First-principles data

HSEsol run on WMoS4 (Cmm2, #35), isolated sheet, 2L finished: computed smallest direct gap = 2.181 eV; vs lab value: bulk WMoS4 (alloy, P63/mmc): smallest direct gap = 1.85 eV (photoluminescence)
HISS run on SrCa3Cu4 (P3m1, #156) finished: computed band gap = 0.0 eV
PET-MAD-S 1.6+D3(BJ) (machine-learned potential) run on GaAl6As6Sb (R3m, #160), neutral antimony-on-aluminum antisite (site 4 of 6), 42-atom cell, μi = μi(pure element) finished: formation energy = 2.9 eV
DFT (r2SCAN) run on CdHgS2 (Pna21, #33) finished: lattice constant a = 7.239 Å, lattice constant b = 8.348 Å, lattice constant c = 6.809 Å
DFT (r2SCAN) run on KAuSe (Cmcm), Hg substituting for Au, 1 in 8 finished: substitution energy = 1.1 eV
DFT (PBEsol) run on Co3SiGe (Cm, #8) finished: density of states within about 0.4 eV of the Fermi level = 0.583 states/eV per atom, energy of mixing from Co3Si2 and Co3Ge2 in the P-3m1 structure = 14.04 meV/atom
DFT (r2SCAN) run on Ba3AuGa (Fmmm, #69), neutral vacancy on the barium sublattice (4-fold site), simulation box of 30 atoms finished: mean outward shift of the defect site's first shell of neighbours = 0.107 Å, largest shift of a host atom = 0.751 Å
DFT (r2SCAN) run on InGa3N2As2 (Pm), Se substituting for As (next to 3 Ga and 1 In), 1 in 8 finished: density of states within about 0.4 eV of the Fermi level = 0.068 states/eV per atom
AM05 run on Sc2Se3 (R-3c, #167) (remark: doubtful: it includes the strain energy of another functional's geometry) finished: formation energy = -1.7 eV per atom
DFT (PBEsol) run on Ba2YS3 (P-3m1, #164), (11-20) surface, film thickness 12.5 Å finished: computed band gap = 0.0 eV
PBEsol+DMFT run on CuCrO2 (Cmcm), Cd substituting for Cu, 1 in 8 finished: largest lasting moment of a d shell in the paramagnet = 2.870 μB, largest instantaneous moment of a d shell = 3.026 μB
MS0 run on BaAu2Ga2 (I4/mmm), neutral H interstitial, 25-atom cell finished: density of states within about 0.4 eV of the Fermi level = 0.461 states/eV per atom
r2SCAN+rVV10 run on B2 PdIn, rhodium atom occupying an indium lattice site, 25% Rh substitution finished: density of states within about 0.4 eV of the Fermi level = 0.619 states/eV per atom
hybrid DFT (HSE06) run on Ga2GeO5 (Cmcm), (010) surface, 9.8 Å film finished: electron affinity = 4.9 eV
rVV10 run on RbO8 (P-1, #2) finished: density of states within about 0.4 eV of the Fermi level = 0.332 states/eV per atom
TM run on Sc4RuCu2Ga (R-3m, #166), neutral gallium-on-scandium antisite (next to 4 Cu, 1 Ga, 3 Ru and 6 Sc), simulation box of 32 atoms finished: density of states within about 0.4 eV of the Fermi level = 0.601 states/eV per atom
DFT (r2SCAN) run on hexagonal InGaO3, iron atom occupying an indium lattice site, 1 in every 6 substituted finished: net spin moment of the cell = 4.998 μB, largest spin moment on one atom = 4.170 μB
r2SCAN+SOC run on HfTa2Nb3N6 (P-6m2, #187), neutral carbon interstitial defect, simulation box of 48 atoms finished: density of states within about 0.4 eV of the Fermi level = 0.218 states/eV per atom
DFT (r2SCAN) run on LaPtNiAl (R3m), neutral Ni-on-Pt antisite, 32-atom cell finished: density of states within about 0.4 eV of the Fermi level = 0.573 states/eV per atom
B1WC run on zinc blende InP, molybdenum atom occupying an indium lattice site, 1 in every 16 substituted (remark: doubtful: a missing or small moment may come from starting with too little spin, or none) finished: net spin moment of the cell = 1.005 μB, largest spin moment on one atom = 0.728 μB
DFT (PBEsol) run on vacancy-ordered double perovskite Rb2ZrCl6 (Fm-3m, #225) finished: shear modulus (Hill average) = 6.78 GPa, Young's modulus (Hill average) = 17.30 GPa, elastic constant C11 = 19.68 GPa, elastic constant C12 = 9.47 GPa, elastic constant C44 = 8.19 GPa, Poisson's ratio (Hill average) = 0.276
DFT (PBEsol) run on Pd9AgBi2 (P4/mmm, #123), cobalt atom occupying a palladium lattice site (site 2 of 4), 1 in every 18 substituted finished: substitution energy = 1.3 eV
PET-OMat-S (machine-learned potential) run on Sc6Ge2PS3 (P-1, #2), chlorine atom occupying a sulfur lattice site (site 2 of 2), 1 in every 9 substituted finished: substitution energy = 0.8 eV
PET-OMat-S (machine-learned potential) run on NbCo2 (P63/mmc, #194), (10-10) surface, film thickness 4.1 Å finished: surface energy = 2.5 J/m²